Calculated properties

Q: What does r2SCAN give for Cs2PbTe2 (Ibam) (-2.4% biaxial strain in the (001) plane)?
A: The strain energy per atom is 5.674 meV/atom and the direction-averaged in-plane stress σ_ip (positive for tension) is -0.744 GPa.

Task: estimate the PBEsol result for In3ScO6 (R-3).
Answer: hole conductivity effective mass (directional harmonic mean) 2.134 m_e

Task: estimate the PBEsol result for Li2CP2 (I4/mmm) (remark: doubtful).
Answer: one-third of the trace of the high-frequency dielectric tensor 8.880 and orientationally averaged refractive index in the long-wavelength limit 2.980

Q: What does HSE06 give for zhangpeishanite (BaFCl) (on the lattice of BaFBr)?
A: The calculated smallest valence-to-conduction band gap at the same k-point is 6.902 eV.

Task: estimate the EV93 result for NbMoF6 (Fm-3m).
Answer: magnetic moment per atom 0.12 μ_B/atom

Q: What does r2SCAN give for ordered Zr0.75Ti0.25As (P3m1)?
A: The V/N is 19.7 Å³/atom.

Task: estimate the r2SCAN result for Ti2RuNi2Si5 (P4/mmm).
Answer: formation enthalpy -0.42 eV/atom

Task: estimate the PBEsol result for MgZnGe (P63/mmc) (remark: doubtful).
Answer: electronic DOS in a window of about ±0.2 eV centered on the Fermi energy 0.251 states/eV per atom

Q: What does PBEsol give for SrAgCl6 (R-3m)?
A: The electronic DOS in a window of about ±0.2 eV centered on the Fermi energy is 0.258 states/eV per atom.

Task: estimate the PBEsol result for Mg2SiGeO6 (P1) (+1.5% uniaxial strain along [001]) (remark: doubtful: it relaxed to a cell whose proportions differ from the given one's by over 8%).
Answer: hole conductivity effective mass (directional harmonic mean) 1.481 m_e, strain energy per atom 0.646 meV/atom and uniaxial tensile stress (negative in compression) 1.155 GPa

Task: estimate the LDA result for HgScAu (P63/mmc) (remark: doubtful: it includes the strain energy of another functional's geometry).
Answer: formation enthalpy -0.68 eV/atom

Q: What does r2SCAN give for K4BeAsP (R3m) (remark: doubtful)?
A: The hole conductivity effective mass (directional harmonic mean) is 2.735 m_e.

Q: What does TM give for beta-silver gallate?
A: The CBM effective mass is 0.22 m_e.

Q: What does r2SCAN give for HgCoC4N4Se4 (I-4) (+1.6% biaxial strain in the (001) plane) (remark: doubtful: it relaxed to a cell whose proportions differ from the given one's by over 8%)?
A: The V/N is 22.2 Å³/atom.
Measurements on unstrained HgCoC4N4Se4 (I-4) find a volume of 21.00 Å³/atom (213 K, diffraction).

Q: What does r2SCAN give for PbSn4HgSe6 (P2/m)?
A: The ρ_calc is 6.940 g cm⁻³, the avg. NN distance r_NN is 2.963 Å, the a-axis length is 7.362 Å, the lattice constant b is 4.246 Å, the lattice constant c is 10.38 Å and the ∠(a, c) of the conventional cell is 90.91 °.

Q: What does DD-r2SCANH give for dibarium stannate (Ba2SnO4) (Fddd)?
A: The onset energy of strong light absorption (abs. coeff. 10/μm) is 6.206 eV, the reflectance at 589 nm is 7.495 %, the index of refraction n for 589 nm light is 1.754, the extinction coefficient at 589 nm is 0.000, the index of refraction n for 193 nm light is 2.153 and the extinction coefficient at 193 nm is 0.204.